First-principles data

According to CAM-B3LYP, CuSrSF [P4/nmm, No. 129] has a calculated band gap E$_{g}$ of 5.75 eV. When it is measured, the band gap is 3.1 eV. According to BLYP+D3(BJ), ordered In$_{0.8}$Ga$_{0.2}$As$_{0.2}$Sb$_{0.8}$ [Imm2, No. 44] (+1.6% biaxial strain in the (001) plane, other dimensions held) has a calculated band gap E$_{g}$ of 0.00 eV.